Computed values

crystal  space group  case  method  average volume per atom [Å^3/atom]  experiment
ScInO$_3$  No. 155  -  PBEsol  12  -
quartz-type BPO4  P3121  -  r2SCAN  10  volume 9.48 Å³/atom (diffraction)
GeBiSb3Te7  P3m1  -2.4% biaxial strain in the (0001) plane  rev-vdW-DF2  31  -
BiCuN$_2$  No. 122  -  LDA  14  -